Simulation summary

- zinc-blende BeSe [F-43m], -1.2% biaxial strain in the (111) plane: DFT-PBEsol theoretical direct band gap 4.340 eV [experiment: unstrained BeSe (zincblende, F-43m): smallest direct gap 5.5 eV (direct gap at zone centre)]
- Ca4Bi2O [I4/mmm], +2.25% shear strain between [001] and [110]: DFT-HSE06 theoretical direct band gap 1.760 eV, energy relative to the unstrained structure 1.153 meV/atom, stress in shear 0.619 GPa
- magnesium calcium telluride (MgCaTe2) [P4/mmm]: M11 theoretical direct band gap 6.117 eV
- indium gallium phosphide (InGa6P7) [R3m], +2% biaxial strain in the (0001) plane, other dimensions held: AK13 theoretical direct band gap 1.881 eV
- rock-salt BeS: HISS theoretical direct band gap 5.769 eV
- Au2CdSiTe4 [I-42m]: DFT-HSE06 theoretical direct band gap 0.313 eV
- SnSi3CGe3 [Pmm2]: SCAN theoretical direct band gap 0.319 eV
- mercury magnesium telluride (HgMg3Te4) [Amm2], -1% uniaxial strain along [001]: DFT-r2SCAN theoretical direct band gap 1.311 eV
- titanium tin platinum sulfide (TiSnPtS6) [R3], at 4 GPa: r2SCAN+D3(BJ)+SOC theoretical direct band gap 0.678 eV
- Sc2GeSb2Te7 [P-3m1], +2% biaxial strain in the (0001) plane: DFT-HSE06 theoretical direct band gap 0.866 eV
- magnesium aluminum telluride (MgAl2Te4) [P-42m], on the lattice of MgGa2Te4: DD-r2SCANH theoretical direct band gap 2.799 eV
- InBN2 [P-4m2], at 3 GPa: HSEsol theoretical direct band gap 1.992 eV
- CdI2-type HfSe2, +1.6% uniaxial strain along [1-100], other dimensions held: HSE06+D3 theoretical direct band gap 2.147 eV, energy relative to the unstrained structure 2.679 meV/atom, uniaxial normal stress (compression negative) 1.884 GPa [experiment: unstrained HfSe2 (1T, P-3m1): smallest direct gap 2.02 eV (reflectivity)]
- CdAu2SiSe4 [I-42m]: DFT-HSE06 theoretical direct band gap 0.434 eV, reciprocal of the direction-averaged inverse hole effective mass 0.142 m0
- GaIn3P3As [Pm], at 2 GPa: N12-SX theoretical direct band gap 1.601 eV
- Cs2Cd2SnTe4 [C2/m]: HISS theoretical direct band gap 2.004 eV
- Zn2SSe [P-4m2], +2.4% biaxial strain in the (001) plane, other dimensions held: HLE17 theoretical direct band gap 2.452 eV
- CdIn2GeSbAs3 [Cm], -0.75% uniaxial strain along [010]: B3LYP+SOC theoretical direct band gap 0.427 eV, energy relative to the unstrained structure 0.312 meV/atom, uniaxial normal stress (compression negative) -0.541 GPa
- CdIn2PbO6 [R3]: DFT-r2SCAN theoretical direct band gap 0.783 eV
- HfMg4SiO8 [F-43m]: DFT-HSE06 theoretical direct band gap 6.186 eV
- AsF3 [Cmcm]: rVV10 (remark: doubtful: it relaxed to a cell whose proportions differ from the given one's by over 8%) theoretical direct band gap 4.067 eV
- CaCdAl8O14 [C2], +0.75% uniaxial strain along [010]: DFT-HSE06 theoretical direct band gap 5.156 eV
- BeBaSbH [P3m1], on the lattice of SrBeSbH: AM05 theoretical direct band gap 2.004 eV
- Li3BrICl [Cc]: evGW@r2SCAN theoretical direct band gap 7.587 eV
- Ga5P4As [R3m], on the lattice of Ga5P4Sb: DFT-r2SCAN theoretical direct band gap 1.457 eV [experiment: GaP0.8As0.2 (alloy, F-43m): smallest direct gap 2.44 eV (polycrystal, 1e+17 carriers per cm³, 300 K, electroreflectance)]
- ScGaAl2N4 [Cmmm], +0.75% uniaxial strain along [100]: B1WC theoretical direct band gap 3.477 eV
- Al3InAs2Sb2 [R3m], +1.5% biaxial strain in the (0001) plane: DD-r2SCANH theoretical direct band gap 1.193 eV
- Cs4SSe [R-3m]: RS-DDH theoretical direct band gap 3.853 eV
- β-HfBaP2O8, +1.5% biaxial strain in the (0001) plane, other dimensions held: DFT-HSE06 theoretical direct band gap 6.181 eV
- strontium aluminum vanadium oxide (Sr2AlVO6) [Fm-3m]: PBE0-1/3 theoretical direct band gap 4.160 eV
- RhPS [P213], on the lattice of RhPSe: DFT-r2SCAN theoretical direct band gap 1.749 eV
- BaMg2N2 [P-3m1]: GLLB-SC theoretical direct band gap 2.974 eV